Within HSE06, Cs4Mg2Pb2As3P in Fmm2 is found to have an atomic volume of 34.7 Å³ per atom.

Within SevenNet-l3i5 (machine-learned potential), Ba4 Hf3 O12 Sn1 in P4/mmm is found to have an atomic volume of 14.8 Å³ per atom.

Within LDA, Bi1 Cd1 Na1 in F-43m is found to have an atomic volume of 27.9 Å³ per atom.

brookite TiO2 in Pbca (uniaxial [001] strain of -1.6%) was studied in Buckingham (force field), where its atomic volume equals 10.5 Å³ per atom. When unstrained TiO2 (Pbca) is measured, the volume is 10.72 Å³/atom (diffraction).

B3 Ni1 Pt2 in C2/m was studied in r²SCAN, where its atomic volume equals 10.6 Å³ per atom.

Au4 Sb1 Sn1 in P4/mmm was studied in rev-vdW-DF2, where its atomic volume equals 20.2 Å³ per atom.

Within r²SCAN, Ge2 La1 Ni1 Sn1 in I4mm is found to have an atomic volume of 20.6 Å³ per atom.

Within PET-OMAD-S+D3(BJ) (machine-learned potential), C2 Si1 Ti1 in P63mc is found to have an atomic volume of 11.4 Å³ per atom.

Within r2SCAN-L, Al2 Mg1 Si2 in P-3m1 is found to have an atomic volume of 18.8 Å³ per atom.

Nb2PdNiZn2In2 in P-4m2 was studied in LDA, where its atomic volume equals 15.6 Å³ per atom.

Br1 Cs2 I5 Pb2 in Amm2 was studied in r²SCAN, where its atomic volume equals 47.7 Å³ per atom.

Within PBEsol, Na1 Se1 Te1 Y1 in I212121 (under biaxial strain of -0.8% in the (001) plane) (remark: doubtful: it relaxed to a cell whose proportions differ from the given one's by over 8%) is found to have an atomic volume of 31.3 Å³ per atom.